Computed values

At the HSE06+D3 level, cubic SrCl₂ (-1.6% [110] uniaxial strain) shows a crystallographic density D_x of 3.121 g cm⁻³, a mean distance to the closest neighbouring atom of 2.997 angstrom, a shortest bond length from Cl to its first coordination sphere of 2.997 angstrom, a distance from chlorine to the furthest atom in its first coordination sphere of 3.032 angstrom and an average strain perpendicular to the loading direction of 0.595 %. As measured, unstrained SrCl2 (Fm-3m) has a density of 3.05 g/cm³ (288 to 298 K).
According to r2SCAN meta-GGA, the Ca-Mg-Cd compound Ca₁₀MgCd (I4/mmm) has a crystallographic density D_x of 1.927 g cm⁻³, a mean distance to the closest neighbouring atom of 3.643 angstrom, a lattice constant a of 5.599 angstrom, a lattice parameter c of 29.55 angstrom, a mean bond length at the Mg site for 8-fold coordination of 3.364 angstrom and a mean bond length at the Cd site for 8-fold coordination of 3.364 angstrom.
According to HSE06 hybrid DFT, Cd3SbBrCl2 (Pm) has a crystallographic density D_x of 4.032 g cm⁻³, a mean distance to the closest neighbouring atom of 2.649 angstrom, a lattice constant a of 7.374 angstrom, a lattice parameter b of 4.654 angstrom, a lattice parameter c of 7.389 angstrom and a ∠(a, c) of the conventional cell of 97.89 degrees.
At the DFT (PBEsol) level, strontium copper oxide (SrCu₂O₂) (I4₁/amd) (remark: doubtful) shows a crystallographic density D_x of 5.706 g cm⁻³ and a lattice parameter c of 9.779 angstrom. When SrCu2O2 (I41/amd) is measured, the density is 5.54 g/cm³ (single crystal, X-ray density, X-ray diffraction) and a = 5.48, c = 9.82 Å.
According to DFT (PBEsol), the In-Sn compound InSn (Fddd) has a crystallographic density D_x of 7.428 g cm⁻³, a mean distance to the closest neighbouring atom of 3.279 angstrom and a mean bond length at the Sn site for 12-fold coordination of 3.337 angstrom.
At the DFT (PBEsol) level, P1 Sb3 Ti4 (Cmmm) shows a crystallographic density D_x of 6.275 g cm⁻³, a mean distance to the closest neighbouring atom of 2.543 angstrom, a lattice constant a of 7.738 angstrom, a lattice parameter b of 10.84 angstrom, a lattice parameter c of 3.708 angstrom and a mean Ti-site bond distance (CN = 6) of 2.704 angstrom.
According to r2SCAN meta-GGA, Ta2Al3 (P4/m) has a crystallographic density D_x of 9.077 g cm⁻³, a mean distance to the closest neighbouring atom of 2.703 angstrom, a lattice constant a of 6.305 angstrom, a lattice parameter c of 4.076 angstrom and a mean Ta-site bond distance (CN = 12) of 2.848 angstrom.
At the r2SCAN meta-GGA level, indium gallium aluminum arsenide (InGa₂AlAs₄) (P4̄m2) shows a crystallographic density D_x of 4.992 g cm⁻³, a mean distance to the closest neighbouring atom of 2.484 angstrom, a lattice constant a of 4.084 angstrom, a lattice parameter c of 11.59 angstrom and a mean As-site bond distance (CN = 4) of 2.505 angstrom.
At the DFT (PBEsol) level, TiInSeS (R3m) shows a crystallographic density D_x of 5.536 g cm⁻³, a mean distance to the closest neighbouring atom of 2.628 angstrom, a lattice constant a of 3.421 angstrom, a lattice parameter c of 24.30 angstrom and a mean Ti-site bond distance (CN = 6) of 2.484 angstrom.
According to r2SCAN meta-GGA, the Cu-Au-Ga compound Cu₃Au₃Ga₂ (Fmmm) has a crystallographic density D_x of 12.96 g cm⁻³, a mean distance to the closest neighbouring atom of 2.719 angstrom, a lattice constant a of 7.394 angstrom, a mean bond length at the Cu site for 12-fold coordination of 2.756 angstrom and a mean bond length at the Au site for 12-fold coordination of 2.756 angstrom.
According to r2SCAN meta-GGA, the Pd-Zn compound Pd₃Zn (Pmmm) (remark: doubtful: two programs disagree under PBEsol) has a crystallographic density D_x of 10.99 g cm⁻³.
At the r2SCAN meta-GGA level, magnesium zinc cadmium oxide (MgZnCdO₃) (P1) shows a crystallographic density D_x of 5.277 g cm⁻³, a mean distance to the closest neighbouring atom of 2.002 angstrom, a lattice constant a of 5.727 angstrom, a lattice parameter b of 5.768 angstrom, a lattice parameter c of 5.799 angstrom and a mean bond length at the Zn site for 4-fold coordination of 1.983 angstrom.
At the r2SCAN meta-GGA level, the Ba-Ga-Sn compound Ba₂GaSn (Amm2) shows a crystallographic density D_x of 5.050 g cm⁻³, a mean distance to the closest neighbouring atom of 3.213 angstrom, a lattice constant a of 4.616 angstrom, a lattice parameter b of 5.133 angstrom, a lattice parameter c of 12.85 angstrom and a mean Ba-site bond distance (CN = 7) of 3.640 angstrom.
According to r2SCAN meta-GGA, Ge1 Si7 (Cmm2) has a crystallographic density D_x of 2.595 g cm⁻³, a mean distance to the closest neighbouring atom of 2.352 angstrom, a lattice constant a of 3.859 angstrom, a lattice parameter b of 9.422 angstrom, a lattice parameter c of 9.475 angstrom and a mean Ge-site bond distance (CN = 4) of 2.402 angstrom.
According to r2SCAN meta-GGA, silver yttrium sulfide (AgYS₂) (I4₁/amd) has a crystallographic density D_x of 4.930 g cm⁻³, a mean distance to the closest neighbouring atom of 2.728 angstrom, a lattice constant a of 5.436 angstrom, a lattice parameter c of 11.89 angstrom and a mean Ag-site bond distance (CN = 6) of 2.889 angstrom.
At the r2SCAN meta-GGA level, yttrium ruthenium indium carbide (YRu₂In₂C) (P4/mmm) shows a crystallographic density D_x of 8.370 g cm⁻³, a mean distance to the closest neighbouring atom of 2.445 angstrom, a lattice constant a of 4.139 angstrom, a lattice parameter c of 6.168 angstrom and a mean In-site bond distance (CN = 5) of 2.698 angstrom.